Computed values

tetragonal InBa<sub>2</sub>NbO<sub>6</sub> (indium barium niobium oxide) (space group P4/mmm), at p = 1.5 GPa
functional: r²SCAN
calculated direct band gap: 1.775 eV

rhombohedral N2 Si1 Zn1 (space group R3m), +0.5% (0001) biaxial strain
functional: GW (G0W0 from PBE)
calculated direct band gap: 1.718 eV

trigonal Ge2 Sb1 Sc1 Te5 (space group P3m1)
functional: HSE
calculated direct band gap: 0.624 eV

Pb2 Se1 Te1, freestanding sheet
functional: HSE06@PBE
calculated direct band gap: 1.400 eV

tetragonal Ca<sub>2</sub>TiSnO<sub>6</sub> (calcium titanium tin oxide) (space group P4/mmm)
functional: HSE
calculated direct band gap: 4.030 eV

SnSSe (space group P3m1), on the lattice of GeSSe
functional: HSE06+D3(BJ)
calculated direct band gap: 2.133 eV

tetragonal SrLaGaO<sub>4</sub> (strontium lanthanum gallium oxide) (space group I4mm), -0.75% (110) biaxial strain
functional: PBE+D3
calculated direct band gap: 3.544 eV

Ga2BiAlO6 (space group Cm)
functional: HSE
calculated direct band gap: 3.679 eV

KCuH2Te2 (space group Pm)
functional: r²SCANh
calculated direct band gap: 1.835 eV

orthorhombic InGaSe<sub>2</sub> (indium gallium selenide) (space group I222), +1.5% (001) biaxial strain
functional: GGA-PBE
remark: doubtful: the gap is so narrow that the bands may be crossed or inverted
calculated direct band gap: 0.103 eV

thortveitite-type Mg2As2O7 (space group C2/m)
functional: HSE06@PBE
calculated direct band gap: 5.150 eV

zinc-blende GaP (space group F-43m)
functional: GW (G0W0 from PBE)
calculated direct band gap: 2.724 eV
experiment: smallest direct gap 2.78 eV (E0 end point of the alloy series)

monoclinic Li1 Sb1 Se2 (space group Cm)
functional: HSE
remark: doubtful: the step to a band edge, which was taken from another method's bands, may not hold here
calculated direct band gap: 0.421 eV

tetragonal Na<sub>2</sub>PtH<sub>4</sub> (sodium platinum hydride) (space group I4/mmm)
functional: HSE06@PBE
calculated direct band gap: 3.211 eV

monoclinic BaCaHf<sub>2</sub>O<sub>6</sub> (barium calcium hafnium oxide) (space group Pm)
functional: DFT-LDA
calculated direct band gap: 3.725 eV

Ge1 Sb4 Sn1 Te8, freestanding sheet
functional: HSE03
remark: doubtful: the k-points may have missed a band edge, or a crossing of bands
calculated direct band gap: 0.938 eV

zinc-blende AlP (space group F-43m)
functional: HSE06@PBE
calculated direct band gap: 4.140 eV
experiment: smallest direct gap 3.62 eV

trigonal Bi3 Ge1 Sb1 Te7 (space group P3m1), +2.4% strain along [11-20], no Poisson relaxation
functional: DFT-LDA
calculated direct band gap: 0.244 eV

tetragonal HgBr (mercury bromide) (space group I4/mmm), uniaxial [100] strain of +0.8%
functional: HSE06@PBE
calculated direct band gap: 3.352 eV

half-Heusler TaFeSb, -1% (001) biaxial strain
functional: GW (G0W0 from PBE)
calculated direct band gap: 1.064 eV

rhombohedral NaTaN<sub>2</sub> (sodium tantalum nitride) (space group R-3m), +3% (0001) biaxial strain
functional: AM05
calculated direct band gap: 1.738 eV

Ruddlesden-Popper Sr<sub>2</sub>TiO<sub>4</sub>, +1.5% (100) biaxial strain
functional: r²SCAN
calculated direct band gap: 2.587 eV

monoclinic Al<sub>2</sub>ScInN<sub>4</sub> (aluminum scandium indium nitride) (space group P2/m)
functional: GW (G0W0 from PBE)
calculated direct band gap: 3.126 eV

zinc-blende AlAs, uniaxial [001] strain of +1.5%
functional: HSE06@PBE
calculated direct band gap: 2.446 eV
experiment: unstrained AlAs (F-43m): smallest direct gap 3.0 eV (approximate)